crystal; symmetry; case; theory; calculated smallest direct gap [eV]; observed
RbLiTa2O6; Pmm2, No. 25; -; LDA; 2.191; -
Au2ZnSiSe4; I-4, No. 82; -; HSE06; 0.838; -
MoSTe; R3m, No. 160; (0001)-plane biaxial strain: +1.2%; GW (G0W0@PBEsol); 1.713; -
Cs2LaYZn2Te6; C2/m, No. 12; uniaxially strained by +2% along [001], zero transverse strain; PBE; 1.529; -
BaSrTi2O6; Imm2, No. 44; uniaxially strained by +2.4% along [100], zero transverse strain; PBEsol; 2.125; BaSrTi2O6 (alloy, Pm-3m): smallest direct gap = 3.96 eV (film, optical transmittance)
HfS2; Fd-3m, No. 227; (111)-plane biaxial strain: +1%; PBEsol; 0.548; -
K2PbSnBr6; P4/mmm, No. 123; with the lattice vectors of K2PbSnI6; HSE06@PBE; 2.289; -
CdHgS2; P3m1; +0.75% biaxial strain in the (0001) plane; GLLB-SC; 1.020; -
Zn2SeTe; P3m1; -1% biaxial strain in the (10-10) plane; LDA; 0.250; unstrained ZnSe0.5Te0.5 (alloy, F-43m): band gap = 2.12 eV
Ga2TeSe; -; 2D form, +3% equibiaxial in-plane strain; HSE06; 2.031; -
InGaN2; P3m1; -; PBE0; 2.109; In0.5Ga0.5N (alloy, wurtzite, P63mc): band gap = 1.75 eV (film, 295 K, optical absorption)
InCu7O4; C2/m, No. 12; (001)-plane biaxial strain: -2%; revTPSS; 0.325; -